DFT results

Formula	Space group	Case	Method	Remark	Result	measured
LaBiAl2O6	R32	-	r2SCAN+D3(BJ)-ATM	-	ΔE_f -2.97 eV per atom	-
GeBi2SeTe3	Imm2	-	PET-OMAD-S (machine-learned potential)	-	lowest optical phonon frequency at Γ (imaginary shown as negative) -64.69 cm⁻¹	-
Mn6InO8	No. 166	-	PBE+U	-	cell volume per atom 15.2 A^3/atom	-
Ag4CuAl5	P-6m2	at 1.5 GPa	DFT (PBEsol)	-	density of states within about 0.2 eV of the Fermi energy 0.253 states/eV per atom	-
germanium carbide	No. 166	at p = 3 GPa	PBE+D3(BJ)	doubtful	electron effective mass 0.25 m0	-
PbZnSeTe	No. 160	in the PbSnSeTe lattice	DFT (r2SCAN)	-	calculated lowest direct band-gap energy E_dir 1.042 eV	-
Ge4Si3C	No. 156	-	DFT (r2SCAN)	-	cell volume per atom 18.9 A^3/atom	-
Hf2ZrNbO8	No. 115	+1.5% axial strain in the [110] direction	DFT (PBE)	-	total energy per atom referenced to zero strain 2.860 meV/atom; uniaxial tensile stress (negative in compression) 5.683 GPa	-
InSbNP	No. 156	+2% (0001) biaxial strain	HSE06@PBE	doubtful: the step to a band edge, which was taken from another method's bands, may not hold here	calculated bandgap 0.00 eV	-
Ba2HfRuO6	P4/mmm	-1.6% biaxial strain in the (001) plane	HSE03	not the ground state; doubtful: the run may have ended in a false, metastable or unconverged electronic or spin state	net magnetization 0.01 μB/atom	-
3C-aluminium nitride	-	+0.8% (001) biaxial strain	DFT (r2SCAN)	-	static k value 8.1	AlN (F-43m): static permittivity = 8.07 (film, from the ellipsometric dielectric function)
Mo2Se3Te	No. 156	+0.5% (0001) biaxial strain	PBE0@PBE	-	calculated bandgap 1.63 eV	Mo2Se3Te (alloy, P63/mmc): optical gap = 1.42 eV (1 layer, photoluminescence peak)
SrCaCo4As4	No. 12	-	DFT (PBEsol)	-	calculated bandgap 0.00 eV	-
NbW3Se8	Imm2	-3% uniaxial strain along [001]	GFN1-xTB (tight binding)	-	density of states within about 0.4 eV of the Fermi energy 0.318 states/eV per atom; total energy per atom referenced to zero strain 8.400 meV/atom; uniaxial tensile stress (negative in compression) -4.784 GPa	-
TaNbN2	P-3m1	+2.4% biaxial strain in the (0001) plane	DFT (PBE)	-	cell length a 3.047 Å; c 11.06 Å; ρ 11.27 g/cm³; average nearest-neighbor distance 2.231 Å; minimum distance from Nb to its nearest neighbors 2.232 Å; longest Nb bond length in the first coordination shell 2.247 Å	-
cadmium(II) selenide	-	nanosheet	hybrid DFT (HSE06)	-	calculated bandgap 1.22 eV	-